Computed values

* zircon-type gadolinium orthovanadate, biaxial ε∥ = -2%, (001) plane: PBE V/N 13.7 A^3/atom; vs measured: unstrained GdVO4 (I41/amd): volume = 13.86 Å³/atom (293 K, diffraction)